SiO2 in I-42d by DD-RSH-CAM → calculated largest gap near EF 11.26 eV, calculated HOMO-LUMO energy gap ΔEHL 11.26 eV; vs experimental value: SiO2 (phase not stated): band gap = 9.0 eV (indirect)
Na2ZrTeO6 in R-3 by hybrid DFT (HSE06) → calculated largest gap near EF 4.623 eV, calculated HOMO-LUMO energy gap ΔEHL 4.623 eV
Ba3SiO in Imma, P substituting for O, 1 in 6 by r2SCAN+D3(BJ) → calculated largest gap near EF 0.441 eV, calculated HOMO-LUMO energy gap ΔEHL 0.000 eV; vs experimental value: undoped Ba3SiO (orthorhombic inverse perovskite, Pnma): band gap = 0.62 eV (ceramic, 300 K, diffuse reflectance)
Sc2TiO5 in Cmc21, Mn substituting for Sc (Mn_Sc) (site 1 of 2), 1 out of 12 by DD-RSH-CAM → calculated largest gap near EF 5.658 eV, calculated HOMO-LUMO energy gap ΔEHL 5.658 eV, net μ_spin per cell 4 μB, largest atomic spin magnetic moment 3.606 μB
ordered Zr0.5Ti0.5S2 in C2/m, Br substituting for S (Br_S) (next to 2 Ti and 1 Zr), 1 out of 24 by vdW-DF2 → calculated largest gap near EF 0.572 eV, calculated HOMO-LUMO energy gap ΔEHL 0.000 eV
ilmenite-type ZnSiO3 in R-3, Sn substituting for Si, 25% Sn by WC → calculated largest gap near EF 3.032 eV, calculated HOMO-LUMO energy gap ΔEHL 3.032 eV
SrSnGeO5 in C2/c, Bi substituting for Ge, 1 in 4 by hybrid DFT (HSE06) → calculated largest gap near EF 1.109 eV, calculated HOMO-LUMO energy gap ΔEHL 0.953 eV, net μ_spin per cell 1 μB, largest atomic spin magnetic moment 0.233 μB
W2VReS8 in Pmm2 by HSE06+D3(BJ) → calculated largest gap near EF 0.939 eV, calculated HOMO-LUMO energy gap ΔEHL 0.939 eV